Calculated properties

formula; symmetry; system; theory; volume [Å³ per atom]; measured
CaZn2Si2; P6_3/mmc; -; PBEsol; 19.6; -
RbHgGaF6; P312; -; HISS+SOC; 18.3; -
Mn2SnO4; Cmmm; -; HSE06; 12.8; -
LaPd4Al3; R-3m; -; optB88-vdW; 18.2; -
NiAs-type NbS; P63/mmc; -; LDA; 14.9; volume 15.42 Å³/atom (diffraction)
Rh3Mg2In; P-3m1; -; r2SCAN; 15.3; -
AlB2As3; Cm; -; r2SCAN+rVV10; 16.5; -
AgHg2BSe4; I-4; -1.6% equibiaxial strain in (001); MACE-MPA-0 (machine-learned potential); 24.9; -